Mg14MnBi (P-6m2), Cd-for-Mg substitution (Cd_Mg) (next to 2 Bi and 10 Mg), 1 in 42
functional: DFT-PBEsol
energy of substitution: -0.09 eV

MnPtCuAl (F-43m)
functional: SevenNet-0 (machine-learned potential)
mean atomic volume: 14.0 Å3/atom

MgCu2SnTe4 (P-42m), I substituting for Te, 1 in 16
functional: DFT-PBEsol
remark: doubtful: the average over energy may be far from the value at the Fermi level itself, and can even change the other way
electronic density of states near the Fermi level (within about 0.4 eV): 0.197 states/eV per atom

Ir4Ni (R-3m), Cu-for-Ni substitution (Cu_Ni), 1 in 7
functional: DFT (r2SCAN)
energy of substitution: 0.06 eV

InGaNAs(11-20) slab (R3m), 7.4 Å film
functional: r2SCAN+D3(BJ)
VBM depth below vacuum: 5.01 eV

BaCuSbTe3 (P2_1/m)
functional: DFT-PBEsol
E_f: -0.63 eV per atom

Cr5S8 (C2/m), neutral N interstitial, 26-atom cell, Cr-rich
functional: PET-OMat-S (machine-learned potential)
remark: not the ground state
formation energy: 1.90 eV

U3O8 (triuranium octaoxide) (P-31m)
functional: OFR2
remark: doubtful: it includes the strain energy of another functional's geometry
E_f: -3.06 eV per atom
experiment: U3O8 (α, Amm2): formation enthalpy = -854.1 kcal/mol (298 K, combustion calorimetry)

MgZn2O3 (Amm2), neutral Mg on the Zn site (Mg_Zn) (site 4 of 4), 24-atom cell, from the pure elements
functional: MACE-MPA-0 (machine-learned potential)
remark: doubtful: it includes the strain energy of another functional's geometry
formation energy: -2.61 eV

RbLaW2O8 (rubidium lanthanum tungstate) (C2/m), Cl-for-O substitution (Cl_O) (site 4 of 5), 1 in 16
functional: DFT (r2SCAN)
remark: doubtful: two programs disagree under PBEsol
maximum local spin moment: 0.371 μ_B

TiO (P-62m), Nb substituting for Ti (3-fold site), 1 in 18
functional: DFT (r2SCAN)
remark: doubtful: the average over energy may be far from the value at the Fermi level itself, and can even change the other way
electronic density of states near the Fermi level (within about 0.4 eV): 0.357 states/eV per atom

MgMnBi2S4Br2(100) slab (C2/m), 12.5 Å film
functional: hybrid DFT (HSE06)
remark: not the ground state
calculated energy gap: 1.45 eV

Ba3Sb2O (Pbam), Te-for-Sb substitution (Te_Sb) (site 2 of 2), 1 in 16
functional: hybrid DFT (HSE06)
calculated maximum gap around the Fermi energy: 0.451 eV
calculated energy gap between occupied and unoccupied states: 0.000 eV

NaH3N2C2O3 (P2_1/m), As-for-O substitution (As_O) (site 1 of 3), 1 in 12
functional: TASK
net μ_spin per cell: 1 μ_B
maximum local spin moment: 0.477 μ_B

Zr2MoSi6 (C222)
functional: DFT-PBEsol
mean atomic volume: 15.1 Å3/atom

Pt5Cu3 (R-3m)
functional: DFT (r2SCAN)
a-axis lattice constant: 5.444 Å
lattice parameter c: 13.15 Å

Mg2SnGeN4 (Pmn2_1), Au-for-Mg substitution (Au_Mg), 1 in 8
functional: hybrid DFT (HSE06)
remark: doubtful
calculated maximum gap around the Fermi energy: 1.123 eV

Cd4SSe3(010) slab (C2/m), 3.9 Å film
functional: r2SCAN+SOC
remark: doubtful: it includes the strain energy of another functional's geometry
γ_surf: 0.43 J/m^2

YIn7 (Fm-3m), neutral O in an interstitial position (O_i), 32-atom cell, Y-rich
functional: DFT (LDA)
remark: doubtful: it includes the strain energy of another functional's geometry
formation energy: -3.14 eV

Ba3Pd4Au4 (I-42m), neutral Au vacancy (V_Au), 33-atom cell, from the pure elements
functional: DFT-PBEsol
formation energy: 1.21 eV

Ti8Cd2CuAg (Pmm2)
functional: HISS
electronic density of states near the Fermi level (within about 0.4 eV): 0.523 states/eV per atom

Zr3RuRh2 (P-3m1)
functional: DFT-PBEsol
E_f: -0.70 eV per atom

Pt2Pd4GeSi2 (P1), Cu substituting for Pt (3-fold site), 1 in 6
functional: hybrid DFT (HSE06)
electronic density of states near the Fermi level (within about 0.4 eV): 0.132 states/eV per atom

GaInSe3 (Cmc2_1)
functional: SevenNet-0+D3(BJ) (machine-learned potential)
bulk modulus K: 32 GPa

Ag2Al (Cm)
functional: r2SCAN+D4
electronic density of states near the Fermi level (within about 0.4 eV): 0.258 states/eV per atom

In2Ga4P5As (P3m1), Cd-for-Ga substitution (Cd_Ga) (site 2 of 4), 1 in 16
functional: sX-LDA
calculated maximum gap around the Fermi energy: 1.076 eV
calculated energy gap between occupied and unoccupied states: 0.000 eV

RuIn3(100) slab (Pnma), 7.3 Å film
functional: hybrid DFT (HSE06)
remark: doubtful: it includes the strain energy of another functional's geometry
γ_surf: 1.30 J/m^2

CuInCl4 (I-4), Al-for-In substitution (Al_In), 20% Al
functional: hybrid DFT (HSE06)
calculated energy gap between occupied and unoccupied states: 3.068 eV

SrTe (strontium telluride) (P6_3/mmc), (10-10) surface plane, 4.0 Å film
functional: hybrid DFT (HSE06)
calculated energy gap: 2.50 eV
experiment: bulk SrTe (Fm-3m): smallest direct gap = 3.6 eV (optical spectroscopy)

A15 V3Pd (Pm-3n), Ru substituting for V, 1 in 24
functional: hybrid DFT (HSE06)
electronic density of states near the Fermi level (within about 0.4 eV): 0.803 states/eV per atom

Ti5Ge3 (P6_3/mcm), Lu-for-Ti substitution (Lu_Ti) (15-fold site), 1 in 20
functional: rev-vdW-DF2
electronic density of states near the Fermi level (within about 0.4 eV): 0.734 states/eV per atom

SrAg2AlSe4(001) slab (I222), 3.9 Å film
functional: SG4
remark: doubtful: it includes the strain energy of another functional's geometry
γ_surf: 0.42 J/m^2